Calculated properties

Within HSE06@PBE, the (001) surface of K2MgH2F2 (I4/mmm) (13.3 Å film) is found to have a VBM depth below vacuum of 5.14 eV.
Within r2SCAN meta-GGA, the (111) face of Rb<sub>2</sub>PtI<sub>6</sub> (Fm-3m, No. 225) (12.9 Å thick film) is found to have an average nearest-neighbour interatomic distance of 2.959 Å, a distance between the top and bottom atomic planes of the slab of 9.682 Å and a minimum distance between any two atoms of 2.693 Å.
Sn incorporated on the Sb sublattice in CuMnSb (I-4m2, No. 119) (on 1 of 8 sublattice sites) was studied in DFT (PBEsol), where its electronic DOS in a window of about ±0.4 eV centered on the Fermi energy equals 0.394 states/eV per atom, its cell spin magnetic moment equals 0.061 μB and its highest spin moment of any atom equals 3.819 μB.
Within DFT-LDA, Al incorporated on the Si sublattice in K<sub>2</sub>PbSiTe<sub>4</sub> (C2/m, No. 12) (doped with 25% aluminum) is found to have an electronic DOS in a window of about ±0.4 eV centered on the Fermi energy of 0.480 states/eV per atom.
laurionite-type HPbOBr was studied in r2SCAN meta-GGA, where its unit-cell parameter a equals 7.432 Å, its lattice constant b equals 4.105 Å, its c-axis lattice parameter equals 10.08 Å, its mass density equals 6.569 g/cm3, its average nearest-neighbour interatomic distance equals 1.786 Å and its minimum distance between any two atoms equals 0.971 Å. When it is measured, a = 7.384, b = 4.089, c = 10.01 Å (Guinier powder X-ray diffraction, on the paper's own axes) and the density is 6.721 g/cm³ (rhombic (laurionite-type, bromolaurionite), single crystal, 292 K, printed as specific gravity).
The (11-20) face of hcp Pt (6.9 Å thick film) was studied in DFT (PBE), where its electronic DOS in a window of about ±0.2 eV centered on the Fermi energy equals 1.728 states/eV per atom.
Ruddlesden-Popper Ba<sub>2</sub>RuO<sub>4</sub> was studied in PET-OMAD-S (machine-learned potential), where its volume equals 14.8 A^3/atom.
The (11-20) surface of InGaAlP3 (P3m1) (5.9 Å film) was studied in HSE06@PBE, where its theoretical VBM–CBM gap equals 1.20 eV.
The (110) face of Ti<sub>2</sub>TaWN<sub>2</sub> (P4mm, No. 99) (8.6 Å thick film) was studied in DFT (PBEsol), where its average nearest-neighbour interatomic distance equals 2.055 Å, its distance between the top and bottom atomic planes of the slab equals 6.890 Å and its minimum distance between any two atoms equals 1.951 Å.
The (100) face of Ir<sub>2</sub>NiSi<sub>6</sub> (I4/mmm, No. 139) (5.9 Å thick film) was studied in DFT (PBEsol), where its average nearest-neighbour interatomic distance equals 2.339 Å, its distance between the top and bottom atomic planes of the slab equals 3.958 Å and its minimum distance between any two atoms equals 2.268 Å.
Within PBEsol+D3(BJ), a 2D sheet of In<sub>2</sub>SeS (R3m, No. 160) (1-layer slab) (remark: doubtful) is found to have a VBM depth below vacuum of 6.31 eV.
HfSSe (P2/m, No. 10) was studied in SevenNet-0+D3(BJ) (machine-learned potential), where its volume equals 22.8 A^3/atom.